First-principles data

barium titanium vanadium oxide BaTiV2O8 in P-3m1, #164
functional: PBEsol
elastic constant C33: 101.5 GPa
elastic constant C44: 29.79 GPa
Poisson's ratio (Hill average): 0.307
longitudinal speed of sound in a polycrystal: 5.678 km/s
transverse speed of sound in a polycrystal: 2.996 km/s
elastic Debye temperature: 401.4 K

intermetallic Ta2BeCo3 in R-3m, #166
functional: HSE06
elastic constant C33: 431.3 GPa
elastic constant C44: 83.70 GPa
Poisson's ratio (Hill average): 0.310
longitudinal speed of sound in a polycrystal: 5.539 km/s
transverse speed of sound in a polycrystal: 2.905 km/s
elastic Debye temperature: 423.6 K

Ca2Ag2SeTeF2 in P4mm, #99
functional: PBEsol
elastic constant C33: 81.09 GPa
elastic constant C44: 30.26 GPa
Poisson's ratio (Hill average): 0.306
longitudinal speed of sound in a polycrystal: 4.138 km/s
transverse speed of sound in a polycrystal: 2.190 km/s
elastic Debye temperature: 273.6 K

Sr2SBr2 in R-3m, #166
functional: vdW-DF3-opt2
elastic constant C33: 24.69 GPa
elastic constant C44: 7.88 GPa
Poisson's ratio (Hill average): 0.270

ordered In0.4Al0.6As in I-4m2, #119
functional: PBEsol
elastic constant C33: 93.20 GPa
elastic constant C44: 43.54 GPa
Poisson's ratio (Hill average): 0.281
Vickers hardness (empirical estimate): 5.061 GPa
longitudinal speed of sound in a polycrystal: 4.906 km/s
transverse speed of sound in a polycrystal: 2.707 km/s

intermetallic BaCaZn2Sn2 in P-3m1, #164
functional: HSE06
elastic constant C33: 41.47 GPa
elastic constant C44: 31.37 GPa
Poisson's ratio (Hill average): 0.186
longitudinal speed of sound in a polycrystal: 3.900 km/s
transverse speed of sound in a polycrystal: 2.421 km/s
elastic Debye temperature: 261.0 K

lutetium scandium telluride LuScTe in P4/nmm, #129
functional: PBEsol
elastic constant C33: 120.4 GPa
elastic constant C44: 40.72 GPa
Drude plasma energy (mean over directions): 3.259 eV
Drude plasma energy (in the basal plane): 3.453 eV
Drude plasma energy (along c): 2.832 eV
resistivity times mean free path, ρλ (mean over directions): 16.82 10⁻¹⁶ Ω m²

intermetallic LaAu2Ga2 in I4/mmm, #139
functional: SOGGA
elastic constant C33: 152.3 GPa
elastic constant C44: 39.22 GPa
Poisson's ratio (Hill average): 0.357
longitudinal speed of sound in a polycrystal: 3.680 km/s
transverse speed of sound in a polycrystal: 1.733 km/s
elastic Debye temperature: 213.8 K

Hf2S3Te in P3m1
functional: HSE06+D3(BJ)
elastic constant C33: 56.08 GPa
elastic constant C44: 16.09 GPa
Poisson's ratio (Hill average): 0.210

gallium titanium oxide GaTiO in P4/nmm, #129
functional: HSE06
elastic constant C33: 631.4 GPa
elastic constant C44: 46.30 GPa
Poisson's ratio (Hill average): 0.281

trigonal barium silicide
functional: PBEsol
elastic constant C33: 78.84 GPa
elastic constant C44: 54.20 GPa
Poisson's ratio (Hill average): 0.212
longitudinal speed of sound in a polycrystal: 5.052 km/s
transverse speed of sound in a polycrystal: 3.055 km/s
elastic Debye temperature: 346.2 K
observed: BaSi2 (Pnma): longitudinal speed of sound = 4.1 km/s (measured sound velocity), Debye temperature = 260 K

BeZnGe2Bi4 in I-4, #82
functional: PBEsol
elastic constant C33: 67.41 GPa
elastic constant C44: 27.27 GPa
Poisson's ratio (Hill average): 0.299
longitudinal speed of sound in a polycrystal: 3.159 km/s
transverse speed of sound in a polycrystal: 1.693 km/s
elastic Debye temperature: 182.4 K